DFT results

compound  space group  system  experiment  functional  remark  result
AgCl₆Cs₂Rh  No. 225  -  -  DFT-PBEsol  -  hole mass (harmonic mean over directions) 2.810 m_e; shear modulus (Hill average) 14.94 GPa; Young's modulus (Hill average) 39.60 GPa; elastic constant C11 56.85 GPa; elastic constant C12 28.08 GPa
Ga₂InN₅Sc₂  No. 71  -  -  r²SCAN+D3(BJ)  -  formation energy -0.9 eV/atom
CuIrLa  No. 187  -  -  DFT-PBEsol  -  resistivity at 300 K 40 μΩ cm
In3Al2P5  I-4m2  -  In3Al2P5 (alloy, P63mc): band gap = 2.23 eV (nanostructure, 300 K, photoluminescence)  MS-PBEl  -  calculated band gap 1.6 eV
BaCa₂Si₂Sr  No. 31  -  -  DFT-PBEsol  -  elastic Debye temperature 273.1 K
Ge₃SnTa₄  No. 160  -  -  r²SCAN+SOC  -  calculated band gap 0.0 eV
BaNi₂Si₂Sr  No. 99  -  -  DFT-PBEsol  -  bulk modulus 26 GPa
Be₄CdSSe₄  No. 44  -  -  DFT-HSE06  -  calculated smallest direct gap 3.719 eV
O1-NiO₂  No. 164  +1.6% uniaxial strain parallel to [11̄00]  -  r²SCAN+D3(BJ)  -  calculated smallest direct gap 1.466 eV
Au₂SSnTe₂  No. 156  -  -  DFT-PBEsol  -  density 9.607 g/cm³; mean distance to the nearest neighbour 2.784 Å; lattice constant a 4.049 Å; lattice constant c 9.740 Å; mean distance from the Au site to its 6 nearest neighbours 2.809 Å
CsNa₂NbO₄  No. 121  -3% biaxial strain parallel to (001), zero out-of-plane strain  -  PET-OMAD-S (machine-learned potential)  without LO-TO splitting  highest zone-center phonon 803 cm-1
AlAsGaN  No. 160  +2.4% [0001]/[112̄0] shear strain  -  AM05  -  density of states within about 0.2 eV of the Fermi level 0.159 states/eV per atom; mean Fermi velocity 5.165 10⁵ m/s
Ru₃V₂Zn  No. 123  -2.4% uniaxial strain parallel to [001]  -  PET-OMAD-S (machine-learned potential)  without LO-TO splitting  highest zone-center phonon 323 cm-1
Mg2Y3Sc  P4/mmm  +3% uniaxial strain along [100]  -  DFT-r2SCAN  without LO-TO splitting  highest zone-center phonon 222 cm-1
Al₃CN₂Ti₆  No. 12  at the lattice parameters of Hf₆Al₃CN₂  -  DFT-PBEsol  -  calculated band gap 0.0 eV
TiWSe2Te2  P3m1  -  -  DFT (LDA)  doubtful: it includes the strain energy of another functional's geometry  formation energy -0.5 eV/atom
Lu₄N₂SSeTe  No. 8  -  -  PET-MAD-S 1.6 (machine-learned potential)  -  shear modulus (Hill average) 41.90 GPa; Young's modulus (Hill average) 104.6 GPa; highest zone-centre vibration of the computed cell 666.4 cm⁻¹; Poisson's ratio (Hill average) 0.248; longitudinal speed of sound in a polycrystal 3.896 km/s; transverse speed of sound in a polycrystal 2.254 km/s
L10 FeNi  No. 123  +0.5% (110) biaxial strain  -  DFT-r2SCAN  doubtful  mean Fermi velocity 4.922 10⁵ m/s
S₂Sb₂Se  No. 166  -1.5% (0001) biaxial strain  -  PET-MAD-S 1.6+D3(BJ) (machine-learned potential)  -  lowest optical phonon at the zone centre (negative if imaginary) 56.37 cm⁻¹
KBrCl2  R-3m  -  -  r²SCAN+rVV10  -  calculated smallest direct gap 2.876 eV
MgO₃Zn₂  No. 139  at 6 GPa  -  PET-MAD-S 1.6 (machine-learned potential)  -  mean lattice thermal conductivity at 300 K 18.97 W/(m K); lattice thermal conductivity across the c axis at 300 K 20.62 W/(m K); mean lattice thermal conductivity at 300 K with a single isotope of each element 19.42 W/(m K)
AuTi₃  No. 123  -  AuTi3 (Pm-3m): volume = 17.83 Å³/atom (diffraction)  DFT (LDA)  -  volume 16 Å³/atom
Cd₃HgTe₄  No. 25  -  -  DFT-PBEsol  without LO-TO splitting  highest zone-center phonon 153 cm-1
CGe₅Si₂  No. 156  -  -  DFT-PBEsol  -  density of states within about 0.2 eV of the Fermi level 0.093 states/eV per atom
HRhS2  Pmn21  -2% biaxial strain in the (010) plane  -  rVV10  -  lowest optical phonon at the zone centre (negative if imaginary) 94.99 cm⁻¹
CoCrCu₂O₄  No. 12  -  -  DFT-PBEsol  doubtful  hole mass (harmonic mean over directions) 3.869 m_e
Rb3CuI2  Immm  +1.5% biaxial strain in the (001) plane, other dimensions held  -  r²SCAN+D3(BJ)-ATM  -  energy relative to the unstrained cell 1.551 meV/atom; mean in-plane stress, positive in tension 0.338 GPa
Al₂AsGaP₂  No. 156  at 2 GPa  -  DFT-PBEsol  without LO-TO splitting  highest zone-center phonon 444 cm-1
Co₂NbTi₈V  No. 139  -  -  DFT-PBEsol  -  bulk modulus 144 GPa
NiCu5  P-6m2  -  -  PET-OMat-S (machine-learned potential)  -  volume 12 Å³/atom
MoTaW₂  No. 216  -  -  PET-OMAD-S (machine-learned potential)  -  volume 16 Å³/atom
Co2Ni3Ag  P4/mmm  -  -  MGGAC  -  density of states within about 0.2 eV of the Fermi level 0.863 states/eV per atom; spin polarisation near the Fermi level -68.43 %; largest spin moment on one atom 2.026 μB